Compound & Symmetry & System & Functional & Remark & Result & lab value \\
\hline
TlScS2 & P6_3/mmc & -1% biaxial strain in the (0001) plane & PBEsol & - & static relative permittivity 28 & - \\
Ga3AlSb4 & P3m1 & - & PBEsol & doubtful: the gap is so narrow that the bands may be crossed or inverted & calculated smallest direct gap 0.098 eV & - \\
Sc2InGa3N6 & Pm & +1.5% biaxial strain in the (010) plane & PET-OMat-S (machine-learned potential) & - & energy relative to the unstrained structure 5.986 meV atom⁻¹; mean biaxial stress (tension positive) 5.366 GPa & - \\
GaIn3As4 & Pmm2 & - & PBE & - & calculated bandgap energy 0.0 eV & In0.75Ga0.25As (alloy, F-43m): band gap 0.57 eV (12 K, band-to-band photoluminescence peak) \\
PtPdCo2 & Pmmm & - & PET-OMat-S (machine-learned potential) & without LO-TO splitting & highest phonon wavenumber at q = 0 (without LO–TO splitting) 213 cm⁻¹ & - \\
GaSc2InN4 & I4/mmm & - & PBE & - & calculated smallest direct gap 0.786 eV & - \\
Zr4CN3 & Pm-3m & - & PBE & - & ν_H 0.232; longitudinal wave velocity of the polycrystalline aggregate 8.056 km/s; aggregate shear-wave velocity V_S 4.757 km/s; θ_D^el 678.6 K & - \\
Hg4Zn2Se3Te3 & Pm & +3% biaxial strain in the (100) plane & PBEsol & - & a-axis lattice constant 7.321 Å; unit-cell parameter b 4.488 Å; lattice parameter c 11.04 Å; density 7.110 g/cm3; average distance from each atom to its closest neighbor 2.630 Å; minimum distance from Zn to its nearest neighbors 2.479 Å & - \\
Ge2C & P3m1 & at 6 GPa & WC & - & calculated bandgap energy 0.0 eV & - \\
Mn2CoNi & Pmmm & +1% biaxial strain in the (001) plane & PBEsol & - & a-axis lattice constant 2.482 Å; unit-cell parameter b 3.558 Å; lattice parameter c 4.890 Å; density 8.749 g/cm3; average distance from each atom to its closest neighbor 2.429 Å; minimum distance from Mn to its nearest neighbors 2.412 Å & - \\
TaOTe & Pmn2_1 & - & PBE & - & mean atomic volume 18 Å³/atom & - \\
ScLuO3 & R-3c & - & MACE-MPA-0 (machine-learned potential) & - & mean atomic volume 14 Å³/atom & - \\
ZrS2 & P-3m1 & -1.5% biaxial strain in the (0001) plane, other dimensions held & PBE+D3(BJ) & - & direction-averaged hole mass m_h (harmonic mean) 0.568 m_e; energy relative to the unstrained structure 5.386 meV atom⁻¹; mean biaxial stress (tension positive) -2.615 GPa & - \\
B27-TiB & - & +0.8% biaxial strain in the (001) plane & PBEsol & - & maximum distance from Ti to its first-shell neighbors 2.520 Å; strain component in the direction normal to (001) -0.311 % & - \\
CdHgSSe & P3m1 & +1.5% uniaxial strain along [11-20], other dimensions held & PBE & - & calculated bandgap energy 0.0 eV & - \\
NbP & I4_1md & +0.75% biaxial strain in the (100) plane & PBEsol & - & mean atomic volume 16 Å³/atom & - \\
Hf2CN & P4/mmm & - & PBE & - & mean atomic volume 12 Å³/atom & - \\
CoNiSi & Amm2 & - & LDA & - & net magnetization 0.1 μB per atom & - \\
ZnSiO3 & R32 & - & SevenNet-l3i5 (machine-learned potential) & - & mean atomic volume 9 Å³/atom & ZnSiO3 (C2/c): volume 11.05 Å³/atom (diffraction) \\
Hf2Ti3N5 & R-3m & +2% biaxial strain in the (0001) plane & PBE & - & a-axis lattice constant 3.161 Å; lattice parameter c 37.16 Å; density 8.838 g/cm3; average distance from each atom to its closest neighbor 2.196 Å; minimum distance from Ti to its nearest neighbors 2.166 Å; maximum distance from Ti to its first-shell neighbors 2.202 Å & - \\
Hf2SnSiO8 & I-4m2 & -1.5% biaxial strain in the (001) plane & LDA & - & electron effective mass m* 0.59 m_e & - \\
Mg3ZnGe2Si2N8 & P1 & - & mBJ & - & direction-averaged hole mass m_h (harmonic mean) 1.838 m_e & - \\
Ag4CuAl5 & P-6m2 & +2.25% shear strain between [11-20] and [0001] & EAM (force field) & doubtful: it relaxed to a cell whose proportions differ from the given one's by over 8% & energy relative to the unstrained structure 0.558 meV atom⁻¹; shearing stress 0.479 GPa & - \\
InGa3N4 & Pm & - & PBEsol & - & a-axis lattice constant 5.321 Å; unit-cell parameter b 3.260 Å; lattice parameter c 5.685 Å; density 6.399 g/cm3; average distance from each atom to its closest neighbor 1.962 Å; conventional unit cell angle β 90.12 ° & - \\
B4N3P & R-3m & +3% shear strain between [1-100] and [11-20] & PBE+D3(BJ) & - & electron effective mass m* 0.65 m_e & - \\
WMoN2 & P3m1 & -1% biaxial strain in the (0001) plane & SevenNet-0 (machine-learned potential) & - & energy relative to the unstrained structure 4.403 meV atom⁻¹; mean biaxial stress (tension positive) -7.037 GPa & - \\
BiBr3 & P6_322 & -3% biaxial strain in the (0001) plane & LDA & - & direction-averaged hole mass m_h (harmonic mean) 3.078 m_e; energy relative to the unstrained structure 7.772 meV atom⁻¹; mean biaxial stress (tension positive) -1.336 GPa & - \\
rutile TiO2 & P42/mnm & - & PBEsol & - & mean atomic volume 10 Å³/atom & volume 10.41 Å³/atom (diffraction) \\
AlSc4N5 & I4/m & -0.75% uniaxial strain along [001] & PET-MAD-S 1.6 (machine-learned potential) & - & mean atomic volume 11 Å³/atom & - \\
Cs2AuPBr6 & P4/mmm & - & MS2 & - & average DOS within approximately ±0.2 eV of the Fermi level 0.130 states/eV per atom & - \\
HfZrN & Cmmm & at 16 GPa & PBEsol & - & maximum distance from Zr to its first-shell neighbors 2.201 Å; ΔV/V -6.753 % & - \\
MgZnAl4O8 & F-43m & at 20 GPa & rigid-ion Morse (force field) & - & mean atomic volume 9 Å³/atom & - \\